Within PET-OMat-S (machine-learned potential), Au6ZnGa (space group Fmmm) (remark: doubtful: it relaxed to a cell whose proportions differ from the given one's by over 8%) is found to have a cell volume per atom of 17.3 Å³ per atom.
BeHg4Se5 (space group I-4) (+1.6% biaxial strain in the (100) plane) was studied in SOGGA, where its strain-induced change in total energy equals 2.299 meV atom⁻¹ and its mean in-plane normal stress in the tension-positive convention equals 0.924 GPa.
C2N2Se (space group Cmce) (pressurized to 2 GPa) was studied in rVV10 (remark: without LO-TO splitting), where its highest Γ-point phonon frequency equals 2194 cm-1.
Within r2SCAN+rVV10, CrMn2Te6 (space group C2/m) (remark: doubtful: it includes the strain energy of another functional's geometry) is found to have a ΔH_f of -0.40 eV per atom.
Within TASK, Al8V (space group I4/mmm) is found to have a magnetic moment per atom of 0.28 μB per atom.
AuSc2 (space group I4/mmm) was studied in DFT-PBEsol, where its elastic stiffness coefficient c13 equals 69.00 GPa, its elastic stiffness coefficient c33 equals 82.80 GPa, its elastic stiffness coefficient c44 equals 47.79 GPa, its Poisson's ratio ν_H in the Hill approximation equals 0.339, its longitudinal sound speed in the polycrystalline material equals 3.902 km/s and its shear sound speed (polycrystalline) equals 1.927 km/s.
Within RPA@r2SCAN, V2RhPt (space group P4/mmm) is found to have a ΔH_f of -0.51 eV per atom.
Bi2O4Sr3Te2 (space group R-3m) was studied in SevenNet-l3i5+D3(BJ) (machine-learned potential), where its lowest optical-branch frequency at the BZ center (negative for an imaginary mode) equals 25.32 cm-1.
Within PET-OMAD-S (machine-learned potential), Ti4PAsSb2 (space group P2/m) is found to have a lowest optical-branch frequency at the BZ center (negative for an imaginary mode) of 62.12 cm-1.
Within DFT (r2SCAN), Hg4Se2Te3Zn (space group R3m) (sheared by +1.5% between the [0001] and [1-100] axes) is found to have a computed electronic band gap of 0.00 eV.
Within DFT-PBEsol, In6O12W (space group R-3) (sheared by +1.8% between the [1-100] and [0001] axes) is found to have a computed E_g (direct) of 2.082 eV.
tetragonal lanthanum vanadate (uniaxial [100] strain of +1%) was studied in hybrid DFT (HSE06), where its computed electronic band gap equals 4.55 eV. In the lab, unstrained LaVO4 (monoclinic monazite, P21/c) shows a band gap of 3.5 eV (powder).
Within SevenNet-l3i5 (machine-learned potential), InN2Sc (space group P-3m1) (ordering with P-3m1 symmetry, 50% of pairs unlike) is found to have a cell volume per atom of 14.4 Å³ per atom.
H12MnO9Te (space group R3) (pressurized to 3 GPa) was studied in DFT (r2SCAN), where its effective mass of electrons equals 1.52 m0.
AsIn4PSb2 (space group Aem2) was studied in hybrid DFT (HSE06), where its computed electronic band gap equals 0.33 eV.
CaFeSi2 (space group Cmcm) was studied in DFT-PBEsol, where its ΔH_f equals -0.44 eV per atom.
Within hybrid DFT (HSE06), AlAsGaN (space group Pmm2) is found to have a computed electronic band gap of 0.00 eV.
CaN2Zr (space group P4/nmm) was studied in DFT-PBEsol, where its median ħω of optical transitions equals 5.186 eV.
B-tantala (uniaxial [100] strain of +2.25%, laterally clamped) was studied in CAM-B3LYP, where its computed electronic band gap equals 7.62 eV. In experiments on unstrained Ta2O5 (phase not stated), the band gap is 3.9 eV.
Ag7Ge (space group Fm-3m) (biaxially strained by +0.5% in the (001) plane) was studied in vdW-DF2, where its DOS within ~0.2 eV of E_F equals 0.280 states/eV per atom.
Within DFT-PBEsol, α-nickel molybdate (under biaxial strain of +2.4% in the (001) plane, other dimensions fixed) is found to have a magnetic moment per atom of 0.33 μB per atom.
BaNiP2V (space group I-4m2) (biaxially strained by +1% in the (001) plane) was studied in SCAN, where its magnetic moment per atom equals 0.21 μB per atom.
PS2Sc4Se (space group P2/m) (biaxially strained by +1% in the (100) plane) was studied in DFT (r2SCAN), where its maximum distance from Se to its first-shell neighbors equals 2.753 angstrom and its (100) out-of-plane strain equals -0.844 %.
Within hybrid DFT (HSE06), CuPPdTe2 (space group Cmc21) is found to have a DOS within ~0.2 eV of E_F of 0.204 states/eV per atom.